Zn2CdTe3 (P3m1) | DFT (LDA) | elastic constant C33: 93.92 GPa | elastic constant C44: 18.42 GPa
Ruddlesden-Popper HfSr2O4, at p = 4 GPa | DFT (LDA) | elastic constant C33: 301.7 GPa | elastic constant C44: 66.55 GPa
InP (R-3m) | DFT-PBEsol | elastic constant C33: 141.4 GPa | elastic constant C44: 25.61 GPa
YScSn (I4/mmm) | DFT-PBE | elastic constant C33: 149.6 GPa | elastic constant C44: 32.84 GPa
WTe2 (tungsten(IV) telluride) (R3m) | rev-vdW-DF2 | elastic constant C33: 40.77 GPa | elastic constant C44: 16.94 GPa
Mg2SrSb2 (P-3m1) | DFT-PBE | elastic constant C33: 65.02 GPa | elastic constant C44: 26.77 GPa
α-gallium(III) fluoride | DFT-PBEsol | elastic constant C33: 128.6 GPa | elastic constant C44: 66.53 GPa | Poisson's ratio (Hill average): 0.113 | longitudinal speed of sound in a polycrystal: 4.777 km/s | transverse speed of sound in a polycrystal: 3.155 km/s | elastic Debye temperature: 451.4 K
BTaO4 (I41/amd) | DFT (r2SCAN) | elastic constant C33: 670.2 GPa | elastic constant C44: 170.8 GPa | Poisson's ratio (Hill average): 0.260 | longitudinal speed of sound in a polycrystal: 8.124 km/s | transverse speed of sound in a polycrystal: 4.630 km/s | elastic Debye temperature: 740.8 K
Cd3SSe2 (I-4m2) | revPBE+D3(BJ) | elastic constant C33: 60.67 GPa | elastic constant C44: 17.08 GPa | Poisson's ratio (Hill average): 0.396 | longitudinal speed of sound in a polycrystal: 3.616 km/s | transverse speed of sound in a polycrystal: 1.501 km/s | elastic Debye temperature: 167.3 K
CdMgO2 (P3m1) | DFT-PBEsol | elastic constant C33: 185.2 GPa | elastic constant C44: 25.01 GPa | Poisson's ratio (Hill average): 0.377 | longitudinal speed of sound in a polycrystal: 5.390 km/s | transverse speed of sound in a polycrystal: 2.393 km/s | elastic Debye temperature: 333.9 K
cadmoselite (cadmium(II) selenide) | PBE+D3 | elastic constant C33: 76.94 GPa | elastic constant C44: 9.88 GPa | Poisson's ratio (Hill average): 0.395 | longitudinal speed of sound in a polycrystal: 3.472 km/s | transverse speed of sound in a polycrystal: 1.445 km/s | elastic Debye temperature: 158.7 K; vs experiment: C33 = 84.3 GPa, C44 = 13.2 GPa (at room temperature, on a single crystal), Poisson's ratio = 0.37, longitudinal speed of sound = 3.57 km/s (single crystal, low temperature, resonant Brillouin scattering), transverse speed of sound = 1.59 km/s, Debye temperature = 181.7 K (at 0 K)
Mo3WTe8 (P-6m2) | optB88-vdW | elastic constant C33: 40.27 GPa | elastic constant C44: 13.03 GPa
4H-SiC (P63mc) | DFT-PBEsol | elastic constant C33: 545.3 GPa | elastic constant C44: 156.9 GPa; vs experiment: C33 = 547 GPa (4H, 298 K, Brillouin scattering), C44 = 169 GPa (hexagonal (4H, 6H), single crystal, one value given for both 4H and 6H)
Sr3Al3Si2TaO14 (P321) | DFT-PBEsol | elastic constant C33: 204.9 GPa | elastic constant C44: 60.05 GPa | Poisson's ratio (Hill average): 0.284 | longitudinal speed of sound in a polycrystal: 6.140 km/s | transverse speed of sound in a polycrystal: 3.373 km/s | elastic Debye temperature: 480.2 K
Bi2S3 (bismuth sulphide) (R-3m) | DFT (LDA) | elastic constant C33: 55.64 GPa | elastic constant C44: 35.36 GPa | Poisson's ratio (Hill average): 0.243
Al3As2Sb (P3m1) | DFT-PBEsol | elastic constant C33: 126.9 GPa | elastic constant C44: 30.40 GPa | Poisson's ratio (Hill average): 0.270 | Vickers hardness (empirical estimate): 5.254 GPa | longitudinal speed of sound in a polycrystal: 5.320 km/s | transverse speed of sound in a polycrystal: 2.984 km/s